DFT results

Hg₃AsSe₄I (space group #186), under 4.5 GPa pressure
functional: GLLB-SC
calculated band gap: 1.87 eV
experiment: Hg3AsSe4I (P63mc): optical gap = 2.13 eV (taken as an indirect gap, at an unstated temperature, from a Tauc plot of absorption, on a single crystal)

Fe₃Co₄Ni₂Si₃ (space group #164), (0001) in-plane biaxial strain of +2%
functional: r2SCAN+rVV10
calculated band gap: 0.00 eV